Calculated properties

| compound | space group | case | method | remark | result | experiment |
|---|---|---|---|---|---|---|
| ZrTi2N3 | P-3m1 | -1.5% biaxial strain in the (0001) plane | PBEsol | - | lattice constant a 3.017 Å; lattice constant c 7.581 Å; density 6.363 g/cm³; mean distance to the nearest neighbour 2.129 Å; shortest distance from Zr to its first shell of neighbours 2.237 Å; longest distance from Zr to its first shell of neighbours 2.237 Å | - |
| Bi-IV | - | - | PBEsol | - | lattice constant a 11.34 Å; lattice constant b 6.663 Å; lattice constant c 6.533 Å; density 11.24 g/cm³; mean distance to the nearest neighbour 3.292 Å; shortest distance from Bi to its first shell of neighbours 3.251 Å | Bi (Cmce): a = 4.53, c = 4.87 Å (film, 1 layer, 295 K, STM, on the paper's own axes); Bi (rhombohedral, R-3m): density 9.8 g/cm³ (298 K) |
| Pt2Ni2GeSi3 | Pm | -2% isotropic strain within the (010) plane | PBE | - | lattice constant a 5.308 Å; lattice constant b 3.614 Å; lattice constant c 5.822 Å; density 9.879 g/cm³; mean distance to the nearest neighbour 2.345 Å; shortest distance from Si to its first shell of neighbours 2.266 Å | - |
| MgZnNBr | R3m | at 1.5 GPa | r²SCAN+D3(BJ) | - | lattice constant a 3.327 Å; lattice constant c 18.12 Å; density 5.266 g/cm³; mean distance to the nearest neighbour 2.269 Å; shortest distance from Zn to its first shell of neighbours 2.089 Å; longest distance from Zn to its first shell of neighbours 2.089 Å | - |
| Ge4Si5C5 | Cm | uniaxial strain ε = -1.2% along [100] | r²SCAN | - | lattice constant a 15.19 Å; lattice constant b 3.316 Å; lattice constant c 8.088 Å; density 4.281 g/cm³; mean distance to the nearest neighbour 1.914 Å; shortest distance from Si to its first shell of neighbours 1.917 Å | - |
| Ag2InSn | P4/mmm | +1% isotropic strain within the (001) plane | PBEsol | - | lattice constant a 4.426 Å; lattice constant c 4.201 Å; density 9.062 g/cm³; mean distance to the nearest neighbour 3.051 Å; shortest distance from Ag to its first shell of neighbours 3.051 Å; longest distance from Ag to its first shell of neighbours 3.130 Å | - |
| anhydrite (CaSO4) | Cmcm | -4.5% isotropic strain within the (010) plane | PBEsol | - | lattice constant a 6.679 Å; lattice constant b 6.351 Å; lattice constant c 6.688 Å; density 3.187 g/cm³; mean distance to the nearest neighbour 1.601 Å; shortest distance from S to its first shell of neighbours 1.477 Å | CaSO4 (Cmcm): a = 6.996 Å (295 K, Guinier X-ray powder diffraction, on the paper's own axes); unstrained CaSO4 (anhydrite, Cmcm): density 3 g/cm³ |
| Ca2FePtAs2 | Pmc2_1 | - | PBE | - | lattice constant a 4.388 Å; lattice constant b 8.624 Å; lattice constant c 6.718 Å | - |
| MgCdZnO3 | P3m1 | - | PBEsol | - | lattice constant a 3.343 Å; lattice constant c 16.34 Å; density 5.251 g/cm³; mean distance to the nearest neighbour 2.012 Å | - |
| RuCoPtSi6 | Imm2 | -0.5% biaxial strain in the (100) plane | PBE | - | lattice constant a 3.901 Å; lattice constant b 5.896 Å; lattice constant c 11.46 Å; density 6.596 g/cm³; mean distance to the nearest neighbour 2.357 Å; shortest distance from Ru to its first shell of neighbours 2.440 Å | - |
| Sb2Te3 | R-3m | at 2 GPa | PBE+D3(BJ) | - | lattice constant a 4.220 Å; lattice constant c 29.33 Å; density 6.897 g/cm³; mean distance to the nearest neighbour 3.011 Å; shortest distance from Sb to its first shell of neighbours 2.984 Å; longest distance from Sb to its first shell of neighbours 3.116 Å | Sb2Te3 (R-3m) at ambient pressure: a = 4.269, c = 30.479 Å (powder, 300 K, XRD Rietveld refinement), density 6.29 g/cm³ (solid at its melting point) |
| Sc6CoTe2 | P-62m | uniaxial strain ε = -1% along [0001] | PBEsol | - | lattice constant a 7.672 Å; lattice constant c 3.659 Å; density 5.198 g/cm³; mean distance to the nearest neighbour 2.806 Å; shortest distance from Co to its first shell of neighbours 2.573 Å; longest distance from Co to its first shell of neighbours 2.573 Å | unstrained Sc6CoTe2 (P-62m): a = 7.718 Å (polycrystal, 295 K, powder X-ray diffraction) |
| Re3Ru5 | Pmm2 | - | PBEsol | - | lattice constant a 2.717 Å; lattice constant b 4.307 Å; lattice constant c 9.422 Å; density 16.02 g/cm³; mean distance to the nearest neighbour 2.659 Å | - |
| alpha-AlH3 | - | at 4.5 GPa | PBE | - | lattice constant a 4.249 Å; lattice constant c 11.64 Å; density 1.643 g/cm³; mean distance to the nearest neighbour 1.704 Å; shortest distance from Al to its first shell of neighbours 1.704 Å; longest distance from Al to its first shell of neighbours 1.704 Å | AlH3 (R-3c) at ambient pressure: density 1.42 g/cm³; AlH3 (α, R-3c) at ambient pressure: a = 4.449, c = 11.804 Å |
| PbGa2O4 | Ama2 | - | PBE | - | lattice constant a 8.725 Å; lattice constant b 9.530 Å; lattice constant c 5.342 Å; density 6.141 g/cm³; mean distance to the nearest neighbour 1.926 Å | a = 8.575, b = 9.424, c = 5.22 Å (diffraction, on the paper's own axes) |
| ordered W0.25Mo0.75O3 | - | sheet, +0.5% in-plane uniaxial strain perpendicular to the shortest lattice vector | r²SCAN | - | lattice constant a 3.753 Å; lattice constant b 7.486 Å; mean distance to the nearest neighbour 1.796 Å; height between the outermost atoms 6.361 Å; shortest distance from O to its first shell of neighbours 1.663 Å; longest distance from O to its first shell of neighbours 1.947 Å | - |
| KLaZr2O6 | Amm2 | - | PBEsol | - | lattice constant a 8.306 Å; lattice constant b 5.790 Å; lattice constant c 5.836 Å; density 5.401 g/cm³; mean distance to the nearest neighbour 2.180 Å | - |
| CuGaW2O8 | P2 | -1.5% isotropic strain within the (001) plane | PBE | - | lattice constant a 4.598 Å; lattice constant b 5.642 Å; lattice constant c 5.053 Å; density 7.966 g/cm³; mean distance to the nearest neighbour 1.899 Å; shortest distance from O to its first shell of neighbours 1.824 Å | - |
| PdSe2O5 | C2/c | -1% biaxial strain in the (010) plane | rev-vdW-DF2 | - | lattice constant a 12.00 Å; lattice constant b 5.692 Å; lattice constant c 7.014 Å; density 5.009 g/cm³; mean distance to the nearest neighbour 1.774 Å; shortest distance from Se to its first shell of neighbours 1.717 Å | PdSe2O5 (C2/c): a = 12.198, b = 5.55, c = 7.2 Å (193 K, X-ray diffraction, on the paper's own axes) |
| MnFe | P4/mmm | - | PBEsol | doubtful | lattice constant a 2.422 Å; lattice constant c 3.434 Å; density 9.131 g/cm³; mean distance to the nearest neighbour 2.422 Å | - |
| ordered TiGe0.25Si1.75 | C2 | uniaxial strain ε = -2.4% along [010] | PBEsol | - | lattice constant a 4.799 Å; lattice constant b 8.029 Å; lattice constant c 8.544 Å; density 4.647 g/cm³; mean distance to the nearest neighbour 2.524 Å; shortest distance from Si to its first shell of neighbours 2.494 Å | - |
| Sc2InAlN4 | P2/m | - | PBEsol | - | lattice constant a 5.351 Å; lattice constant b 3.157 Å; lattice constant c 5.469 Å; density 5.489 g/cm³; mean distance to the nearest neighbour 2.178 Å; β of the conventional cell 109.6 ° | - |
| Tb3Ni6Al2 | Im-3m | - | PBE | - | lattice constant a 8.921 Å | - |
| NaTiSSe | Pmm2 | +1% isotropic strain within the (001) plane | LDA | - | lattice constant a 3.915 Å; lattice constant b 3.960 Å; lattice constant c 6.421 Å; density 3.035 g/cm³; mean distance to the nearest neighbour 2.429 Å; shortest distance from Na to its first shell of neighbours 2.680 Å | - |